| Formula | Space group | Case | experiment | Method | Remark | Result |
|---|---|---|---|---|---|---|
| BN | P-6m2, no. 187 | - | optical gap = 6.04 eV (deep-UV cryogenic micro-photoluminescence of the exciton) | HSE06 | - | computed Eg 5.69 eV |
| InAl₃O₆ | Cm, no. 8 | - | - | RPBE | - | hole conductivity effective mass (directional harmonic mean) 5.629 m_e |
| WMoS₂Te₂ | Pm, no. 6 | - | - | PBE+D3(BJ) | - | V/N 21.4 Å³/atom |
| La₃ScMn₂O₈ | P4mm, no. 99 | - | - | PBE+U | - | V/N 14.3 Å³/atom |
| HfTiNbN₃ | P3m1, no. 156 | - | - | PBEsol | - | density of states within about 0.4 eV of the Fermi energy 0.399 states/eV per atom |
| beta-Sn₃N₄ | - | - | - | PBEsol | - | single-crystal elastic constant C44 33.38 GPa |
| PtPdSi2 | Pmn21 | -2% biaxial strain in the (001) plane | - | PBE | - | length of lattice vector a 3.508 Å; length of lattice vector b 5.507 Å; lattice parameter c 6.181 Å; crystal density 9.946 g/cc; mean distance to the closest neighbouring atom 2.433 Å; shortest Si–X distance (X in the first shell) 2.424 Å |
| CdSnO₂ | P4mm, no. 99 | - | - | vdW-DF-cx | doubtful: it includes the strain energy of another functional's geometry | E_form -1.06 eV per atom |
| KLiSbNbO6 | R3 | - | - | SevenNet-l3i5+D3(BJ) (machine-learned potential) | without LO-TO splitting | ω_max(Γ) 843 cm^-1 |
| Bi2In2Se3TeS2 | - | sheet | - | PBEsol | - | computed Eg 1.21 eV |
| Cu₂InAlO₄ | P-3m1, no. 164 | - | - | MACE-MPA-0+D3(BJ) (machine-learned potential) | without LO-TO splitting | ω_max(Γ) 732 cm^-1 |
| PbSiC₂ | P3m1, no. 156 | - | - | GW (G0W0@PBE) | - | computed minimum direct energy gap 0.946 eV |
| PdNiGe₂ | Pmc2₁, no. 26 | - | - | r2SCAN | - | E_form -0.33 eV per atom |
| Al₂BN₃ | P6₃mc, no. 186 | - | - | r2SCAN | - | computed Eg 4.95 eV |
| GeSiC₂ | P-6m2, no. 187 | +1% [0001] uniaxial strain, lateral dimensions fixed | - | PBE+D3(BJ) | - | CBM effective mass 0.41 m_e |
| MoSSe | - | nanosheet, +2% in-plane uniaxial strain perpendicular to the shortest lattice vector | - | HSE06 | - | computed minimum direct energy gap 2.083 eV |
| PbZrO3 | P4mm | - | PbZrO3 (Pbam): volume = 14.25 Å³/atom (300 K, diffraction) | LDA | - | V/N 14.0 Å³/atom |
| 3R-InCuO₂ | - | - | - | WC | - | computed minimum direct energy gap 0.623 eV |
| wurtzite AlP | - | +1% biaxial strain parallel to (0001) | - | PBEsol | without LO-TO splitting | ω_max(Γ) 425 cm^-1 |
| CaF2-type NiSi₂ | - | uniaxial [001] strain of +3% | - | PET-MAD-S 1.6 (machine-learned potential) | - | E_strain 6.119 meV per atom; σ (uniaxial, tension positive) 4.891 GPa |
| Na₆CSe | R-3m, no. 166 | - | - | PET-OMat-S (machine-learned potential) | - | lowest zone-center optical phonon frequency (negative if imaginary) -39.71 cm^-1 |
| In₄PAs₃ | Pmm2, no. 25 | +2.4% biaxial strain parallel to (001) | - | PBE | - | E_strain 6.504 meV per atom; average in-plane stress (tensile positive) 1.537 GPa |
| AlBNP | R3m | - | - | PBE+D3 | - | computed minimum direct energy gap 1.651 eV |
| HfZr2N3 | P-3m1 | - | - | PBEsol | - | length of lattice vector a 3.204 Å; lattice parameter c 7.866 Å; crystal density 9.571 g/cc; mean distance to the closest neighbouring atom 2.252 Å |
| Sc₃BSn | Pm-3m, no. 221 | - | volume = 19.10 Å³/atom (diffraction) | PBE | - | V/N 20.2 Å³/atom |
| Hf₂Ti₅N₇ | C2/m, no. 12 | C2/m configuration, 52% heteroatomic pairs | - | PET-OMat-S (machine-learned potential) | - | lowest zone-center optical phonon frequency (negative if imaginary) 117.9 cm^-1 |
| fcc Ni | - | - | saturation moment per atom = 0.62 μB (0 K) | PBE | - | magnetization M 0.65 μB per atom |
| InAlP₂ | P3m1, no. 156 | - | - | PBE | doubtful | CBM effective mass 0.38 m_e |
| V₂SSe₃ | P-3m1, no. 164 | - | - | PBE+D3(BJ) | - | single-crystal elastic constant C13 17.68 GPa; single-crystal elastic constant C33 50.93 GPa; single-crystal elastic constant C44 12.31 GPa; maximum atom-resolved spin moment 0.764 μB; polycrystalline Poisson's ratio ν (Hill average) 0.262 |
| HfSnO₄ | P2₁/m, no. 11 | +1% equibiaxial strain in (010), other strain components zero | - | PBEsol | - | mean distance to the closest neighbouring atom 2.041 Å; shortest Hf–X distance (X in the first shell) 2.012 Å; maximum distance from Hf to its first-shell neighbors 2.364 Å |
| Ru₂Co₂Cu₃Al₇ | P4mm, no. 99 | P = 12 GPa | - | MS2 | doubtful | maximum atom-resolved spin moment 0.631 μB |
| In₃GaP₄ | P-43m, no. 215 | uniaxial [110] strain of -2.4% | - | PBEsol | without LO-TO splitting | ω_max(Γ) 334 cm^-1 |